K2B4O5(OH)4·H2O (P-1): theory against experiment

Volume. Measurements give 10.28 Å³/atom (diffraction) and 10.28 Å³/atom (296 K, diffraction). Calculations give 10.15 Å³/atom with r²SCAN.